Computed values

N12 run on CsCl-type FeSi, -0.5% uniaxial strain along [001] finished: volume = 10.5 Å³/atom
HSE06 run on BaMg2Si2O7 [C2/c] finished: volume = 13.3 Å³/atom; vs measured: volume 13.19 Å³/atom (diffraction)
r2SCAN-L run on Al4SiC4 [P6_3mc], -3% biaxial strain in the (0001) plane finished: volume = 10.6 Å³/atom; vs measured: unstrained Al4SiC4 (P63mc): volume 11.20 Å³/atom (298 K, diffraction)
EAM (force field) run on FeCu2 [P2_1/m] (remark: not the ground state) finished: volume = 11.9 Å³/atom
PBEsol run on Mg2Zn3S2Se3 [Imm2], -1% biaxial strain in the (010) plane finished: volume = 22.2 Å³/atom
PET-OMAD-S (machine-learned potential) run on CaAl2As2 [R-3m] finished: volume = 22.9 Å³/atom
r²SCAN run on YbNiIn5 [P4/mmm] finished: volume = 22.1 Å³/atom
r2SCAN+rVV10 run on ordered Ir2Si0.5Ge0.5 [Pmn2_1] finished: volume = 13.7 Å³/atom